Computed values

SrZn2As2 (space group P-3m1), Li on Sr's site by DFT-HSE06 => (0/−1) CTL above the VBM 0.01 eV, (0/−1) CTL below the CBM 1.13 eV
triclinic NbBiO4 (space group No. 2), vacancy on the niobium sublattice, Wyckoff position 2i (0.26, 0.67, 0.18) by r2SCAN with HSE06 band edges (remark: further charges may be stable) => (−1/−5) CTL above the VBM 1.37 eV, (−1/−5) CTL below the CBM 2.47 eV
tetragonal ZnCd2MgTe4 (space group No. 82), substitutional lithium impurity at the magnesium site, at the defect's most favorable μ limit by r2SCAN+rVV10 with HSE06 band edges => ΔEf(q = +1) with the Fermi energy at the VBM 1.16 eV, ΔEf(q = 0) with the Fermi energy at the VBM 1.09 eV, ΔEf(q = -1) with the Fermi energy at the VBM 1.19 eV
orthorhombic IrSr2Ba (space group No. 63) by r2SCAN+rVV10 => E_f -0.15 eV/atom
CaAl1.75V0.25O4 (space group No. 62), random-alloy phase by r2SCAN+U => E_f -3.30 eV/atom
tetragonal ZnCdMg2Se4 (space group No. 121), substitutional lithium impurity at the magnesium site by r2SCAN+rVV10 with HSE06 band edges (remark: further charges may be stable) => 0–0 transition energy for electron capture starting from charge state 0 2.05 eV, reorganisation energy λ for electron capture by a centre of charge 0 0.51 eV, average phonon energy ⟨ħω⟩ for electron trapping at a defect of charge 0 25 meV, S (Huang–Rhys, lower bound) for e⁻ capture at q = 0 20.1, classical barrier for electron capture by multiphonon emission at a center of charge 0 1.15 eV, emission peak energy for radiative electron capture in charge state 0 1.53 eV
orthorhombic SrSnO3 (space group Pnma), interstitial O by r2SCAN with HSE06 band edges (remark: further charges may be stable) => unpaired-electron count n_unp at a net charge of +1 1, unpaired-electron count n_unp at a net charge of 0 0.00, unpaired-electron count n_unp at a net charge of -2 0.00
tetragonal MgSrSbF (space group No. 129), substitutional cobalt impurity at the magnesium site by r2SCAN with HSE06 band edges (remark: further charges may be stable) => (0/−1) CTL above the VBM 0.94 eV, (0/−1) CTL below the CBM 0.74 eV
laurionite-type PbOHI, substitutional fluorine impurity at the oxygen site by r2SCAN with HSE06 band edges => (+1/−1) CTL above the VBM 2.34 eV, (+1/−1) CTL below the CBM 1.34 eV
monoclinic NaSbS2 (space group No. 15), hydrogen interstitial, at the defect's most favorable μ limit by r2SCAN with HSE06 band edges => ΔEf(q = +1) with the Fermi energy at the VBM 0.71 eV, ΔEf(q = -1) with the Fermi energy at the VBM 2.27 eV
Mg2Ga2SeS4 (space group P-3m1), Mg on Ga's site, in the growth that favours it most by r2SCAN+rVV10 with HSE06 band edges => defect formation enthalpy with the Fermi energy at midgap -0.15 eV
cubic MnSrO3, (211) face, terminated by half a plane of O over SrMnO, from the bulk band edges by r2SCAN+U => electron affinity (EA) 5.16 eV
Sr2SiS4 (space group P21/m), (001) surface, ending in Sr over S, from the bulk band edges by DFT-HSE06 => electron affinity (EA) 0.91 eV
Sr4AgF10 (space group R-3m), (01-15) surface, ending in 5 F over Sr4Ag, from the bulk band edges by DFT-HSE06 => electron affinity (EA) 5.55 eV
CaAu5Zn (space group I-4m2), (101) surface, ending in half a plane of Ca over Zn and, on the other side, ending in half a plane of Ca over Au by DFT-r2SCAN => γ_avg 1.00 J/m², azimuthally averaged mean surface stress (tensile > 0) 0.9 N/m
3C-AlN, substitutional beryllium impurity at the aluminum site, at the defect's most favorable μ limit by r2SCAN with HSE06 band edges (remark: further charges may be stable) => ΔEf(q = 0) with the Fermi energy at the VBM 2.45 eV, ΔEf(q = -1) with the Fermi energy at the VBM 4.02 eV
wurtzite GaN, substitutional tin impurity at the gallium site adjacent to a substitutional phosphorus impurity at the nitrogen site by DFT-HSE06 => binding energy Eb (positive if bound) for P_N^0 + Sn_Ga^+1 → (P_N-Sn_Ga)^+1 -0.12 eV
orthorhombic MoTi2C3 (space group No. 62), (001) face, terminated by half a plane of Ti2C2 over Mo by DFT-r2SCAN => work function 3.44 eV
monoclinic LiHSO4 (space group No. 14), (010) face, terminated by Li (out of LiO) over O (out of LiO) and O, from the bulk band edges by DFT-HSE06 => VBM depth below vacuum 8.82 eV
tetragonal BeCu2SiSe4 (space group No. 121), substitutional nitrogen impurity at the selenium site by DD-RSH-CAM => (0/−1) CTL above the VBM 0.08 eV, (0/−1) CTL below the CBM 2.02 eV
tetragonal Ga2TeS2 (space group No. 109), tellurium-on-gallium antisite defect, at the defect's most favorable μ limit by r2SCAN+rVV10 with HSE06 band edges (remark: further charges may be stable) => defect formation enthalpy with the Fermi energy at midgap 1.99 eV
triclinic TiCa4N4 (space group No. 2) by DFT-r2SCAN => calculated energy gap 1.94 eV
orthorhombic CaSr3O4 (space group No. 65), (221) face, terminated by SrCaO2 over Sr2O2, from the bulk band edges by DFT-HSE06 => electron affinity (EA) -0.11 eV
cubic Ni4MgLa (space group No. 216), (100) face, terminated by half a plane of La over 2 Ni by DFT-r2SCAN => mean of the two principal surface stresses (tension positive) 2.4 N/m
rhombohedral AlLu3O6 (space group No. 148), (11-20) face, terminated by half a plane of O over Lu, from the bulk band edges by DFT-r2SCAN => electron affinity (EA) 0.59 eV
orthorhombic Cu3SbSe3 (space group No. 62) by DFT-r2SCAN => E_f -0.18 eV/atom [lab value: formation enthalpy -164 kJ/mol (powder, 298 K, EMF)]
orthorhombic Sn2Al2Ca2O9 (space group No. 60), vacancy on the tin sublattice by r2SCAN with HSE06 band edges (remark: further charges may be stable) => (+2/+1) CTL above the VBM 1.35 eV, (+2/+1) CTL below the CBM 3.49 eV, (+1/0) CTL above the VBM 1.98 eV, (+1/0) CTL below the CBM 2.86 eV, (−3/−4) CTL above the VBM 3.75 eV, (−3/−4) CTL below the CBM 1.08 eV
ZrO2, Sn migration by the interstitial mechanism, monoclinic, charge 0 by RPA+ on r2SCAN's orbitals (remark: this method missed its lab check) => activation energy for migration along [1 0 1] 2.23 eV
La3Ir0.25Sb0.75O7 (space group No. 63), random-alloy phase by DFT-r2SCAN => E_f -3.08 eV/atom
trigonal Zn2SrSb2 (space group No. 164), substitutional aluminum impurity at the zinc site, at the defect's most favorable μ limit by r2SCAN+rVV10 with HSE06 band edges => defect formation enthalpy with the Fermi energy at midgap 0.36 eV
tetragonal Sn5SrBa4O15 (space group No. 123), (102) face, terminated by SnO2 over BaO, SnO2, BaO, SnO2, BaO, SnO2 and BaO, from the bulk band edges by DFT-r2SCAN => electron affinity (EA) 3.93 eV
B2 RhY, (111) face, terminated by Rh over Y and, on the other side, terminated by Y over Rh by DFT-r2SCAN => γ_avg 1.58 J/m², azimuthally averaged mean surface stress (tensile > 0) 2.2 N/m